Simulation summary

PrRuSi in P4/nmm; PET-OMat-S (machine-learned potential); mean atomic volume: 21.0 Å3/atom [measured: volume 20.15 Å³/atom (diffraction)]
Cs3SO4H in P-43m; SevenNet-0 (machine-learned potential) (remark: without LO-TO splitting); maximum zone-center phonon frequency (no LO-TO splitting): 965 cm⁻¹
NbAl2Mn3 in P4/mmm; r²SCAN+rVV10; formation energy: -0.22 eV atom⁻¹
CrRh2Sn in I4/mmm, -1% uniaxial strain along [110]; DFT (r2SCAN); magnetic moment: 0.00 Bohr magnetons per atom
InGa3N3As in P3m1; SevenNet-l3i5 (machine-learned potential); mean atomic volume: 15.2 Å3/atom
Ca3HgF8 in Pm-3m; DFT (PBEsol); static dielectric constant: 8.6
Hf2Nb3V3S12 in P1; r²SCAN-L; directionally averaged hole effective mass (harmonic mean): 4.622 mₑ
MgSc2Se4 (magnesium scandium selenide) in R-3m; mTASK; CBM effective mass: 1.43 mₑ
In2NP in P3m1; PET-OMat-S (machine-learned potential); mean atomic volume: 21.0 Å3/atom
Rb3AgI2 in Immm; PET-MAD-S 1.6 (machine-learned potential); mean atomic volume: 49.6 Å3/atom
MgAgSe2O6 in C2/m, +2.4% uniaxial strain along [100]; DFT (r2SCAN); theoretical bandgap: 0.00 eV
ZrPtAg in I4mm; OFR2; density of electronic states g(E) within roughly 0.2 eV on either side of the Fermi level: 0.391 states/eV per atom; ⟨vF⟩: 5.218 10⁵ m/s
MgCo5 in P-62m; DFT (r2SCAN) (remark: doubtful: it relaxed to a cell whose proportions differ from the given one's by over 8%); lowest optical phonon frequency at Γ (imaginary shown as negative): -228.9 cm⁻¹
Mg3Ti2Ru in P4/mmm; DFT (PBEsol); B0: 73 GPa
Ga5AlAs4Sb2 in P3m1; hybrid DFT (HSE06) (remark: doubtful: it includes the strain energy of another functional's geometry); formation energy: -0.37 eV atom⁻¹
Mg4Pt2GaGe in P-6m2; hybrid DFT (HSE06) (remark: doubtful: it includes the strain energy of another functional's geometry); formation energy: -0.73 eV atom⁻¹